Calculated properties

Compound  Symmetry  Theory  Average volume per atom [A^3/atom]  experimental value
Li2 Mg1 S2  P4₂/mcm, no. 132  r2SCAN  20.3  -
Co2 Cs1 O4  I4/mmm, no. 139  r2SCAN+U  15.9  -
Cl2 O3 S1  P2₁, no. 4  rev-vdW-DF2  20.4  -
CsAlO₂ (cesium aluminate)  Fd3̄m, no. 227  r2SCAN+rVV10  16.6  volume = 16.60 Å³/atom (diffraction)
Ni2 Sn2 Tb1  P2₁/m, no. 11  PBE  19.6  -
BaYFe4O7  F-43m  r2SCAN  13.9  -
SnO₂ (tin dioxide)  Imm2, no. 44  HSE06  11.9  SnO2 (P42/mnm): volume = 11.91 Å³/atom (diffraction)
Y2NiOsC4  Pmm2  r2SCAN  12.8  -
HfMoO4(SeO3)  P1  r2SCAN+D4  16.2  -
Be4 Cu1 Fe1  F4̄3m, no. 216  r2SCAN  8.9  -
Bi2 O4 Sr1  R3̄m, no. 166  r2SCAN  19.6  -
Cl2 I1 Ti1  C2/m, no. 12  r2SCAN+U+rVV10  28.5  -